Calculated properties

Mn3B4 (Immm); optB86b-vdW; cell volume per atom: 7.9 Å³/atom [observed: volume = 8.24 Å³/atom (diffraction)]
Hg3AsS4Cl (P63mc); r2SCAN+D3; formation enthalpy: -0.34 eV atom⁻¹
B2 thallium chloride; vdW-DF3-opt2; G_iso: 12.0 GPa; polycrystalline elastic modulus E: 31.6 GPa; ν_iso: 0.317; C11: 47.2 GPa; C12: 19.6 GPa; C13: 19.6 GPa [observed: shear modulus = 9.3 GPa, Young's modulus = 24 GPa, Poisson's ratio = 0.33, C11 = 40.3 GPa (cubic, single crystal, 298 K), C12 = 15.5 GPa (single crystal)]
B2 RuGa (Pm-3m); PBE; cell volume per atom: 13.9 Å³/atom [observed: volume = 13.64 Å³/atom (diffraction)]